Calculated properties

At the SevenNet-0 (machine-learned potential) level, monoclinic HfWO5 [C2/m] (Cm order with 71% unlike pairs) shows a total energy with respect to the Pm-ordered phase of -54.25 meV/atom.
According to r²SCAN, trigonal germanium carbide [P3m1] (at 10 GPa) has a V/N of 11 Å³ per atom.
According to v2-sregTM, rhombohedral Co3Pt2Fe3 [R-3m] has a D(E) averaged from about 0.2 eV below to about 0.2 eV above EF of 0.845 states/eV per atom, a spin polarization around the Fermi energy of -65.71 % and a maximum local spin moment of 2.929 μ_B.
At the r²SCAN level, monoclinic HfV6Mn2 [C2/m] shows an average Hf-site bond length (14 nearest neighbors) of 2.820 angstrom.
At the AM05 level, cubic Pb3GeO5 [P-43m] shows a minimum optical phonon frequency ω_min at the Γ point (imaginary modes negative) of -128.7 cm⁻¹.
At the HSE06+D3(BJ) level, trigonal Sr2SI2 [P-3m1] shows a strong optical absorption onset E_onset at 10 μm⁻¹ of 4.595 eV, a reflectance at 589 nm of 11.20 %, a refractive index at 589 nm of 2.006, an optical constant k at λ = 589 nm of 0.000, a refractive index at 193 nm of 2.611 and an optical constant k at λ = 193 nm of 0.798.
At the SCAN+rVV10 level, orthorhombic Li3ClI2 [Imm2] shows a formation enthalpy of -1.7 eV per atom.
At the HISS level, rhombohedral ordered Cd0.625Hg0.375Se0.75Te0.25 [R3m] (+0.75% uniaxial strain along [1-100]) shows a calculated electronic band gap of 0.5 eV.
At the HSE06+D3 level, monoclinic LiH3NCl [P21] shows a V/N of 12 Å³ per atom.
According to DSH, TlVF8 [Amm2] has a strong optical absorption onset E_onset at 10 μm⁻¹ of 7.303 eV, a reflectance at 589 nm of 5.439 %, a refractive index at 589 nm of 1.608, an optical constant k at λ = 589 nm of 0.000, a refractive index at 193 nm of 1.896 and an optical constant k at λ = 193 nm of 0.000.
When unstrained CaSnO3 (Pnma) is measured, the band gap is 4.4 eV (powder, diffuse reflectance). According to HSE, tetragonal calcium metastannate [I4/mcm] (on the lattice of SrSnO3) has a calculated electronic band gap of 3.4 eV.
At the r²SCAN level, monoclinic Cu4Al2InBS8 [C2] (-0.5% biaxial strain in the (001) plane) shows an a-axis length of 7.385 angstrom, a b lattice parameter of 10.29 angstrom, a unit-cell parameter c of 7.484 angstrom, a mass density of 4.031 g/cc, a mean nearest-neighbor separation of 2.179 angstrom and a minimum distance from Cu to its nearest neighbors of 2.264 angstrom.
At the r2SCAN+rVV10 level, SrMg2P2O8 [R3m] (remark: doubtful: it includes the strain energy of another functional's geometry) shows a formation enthalpy of -2.8 eV per atom.
Measurements on PtTe2 (P-3m1) find a volume of 24.43 Å³/atom (diffraction). At the r2SCAN+D3(BJ) level, trigonal platinum ditelluride [P-3m1] shows a V/N of 25 Å³ per atom.
According to SevenNet-0 (machine-learned potential), BeNa2GeO4 [I-4] has a formation enthalpy of -2.1 eV per atom.
According to r²SCAN, monoclinic CoCuO3 [C2/m] has a V/N of 10 Å³ per atom.